Task: estimate the GGA-PBEsol result for Bi2Al4O9 (Pbam) (+1% biaxial strain in the (001) plane).
Answer: volume 12.1 Å³ per atom
Measurements on unstrained Bi2Al4O9 (Pbam) find a volume of 11.87 Å³/atom (diffraction).

Q: What does PET-MAD-S 1.6+D3(BJ) (machine-learned potential) give for nevskite (BiSe) (+0.8% isotropic strain within the (0001) plane)?
A: The energy relative to the unstrained cell is 0.672 meV/atom and the mean in-plane stress, positive in tension is 0.450 GPa.

Task: estimate the LDA result for Li5ScN2Te (P4/mmm, No. 123).
Answer: calculated band gap 0.00 eV

Q: What does r²SCAN give for In3AlSb2As2 (C2, No. 5) (+1.6% isotropic strain within the (100) plane)?
A: The energy relative to the unstrained cell is 3.545 meV/atom and the mean in-plane stress, positive in tension is 1.171 GPa.

Task: estimate the GGA-PBE result for trirutile FeTa2O6.
Answer: largest spin moment on one atom 3.507 μB
As measured, it has an ordered moment of 4.08 μB (for Fe).

Q: What does GGA-PBEsol give for Pd2AuBi (Fm-3m, No. 225) (remark: without LO-TO splitting)?
A: The highest zone-center phonon frequency is 135 cm⁻¹.

Task: estimate the Stillinger-Weber (force field) result for Hg3Zn2SeTe4 (R3m, No. 160) (-0.5% isotropic strain within the (0001) plane).
Answer: volume 30.0 Å³ per atom

Q: What does LDA give for FeNi2 (I4/mmm, No. 139) (+2.4% isotropic strain within the (001) plane)?
A: The calculated band gap is 0.00 eV.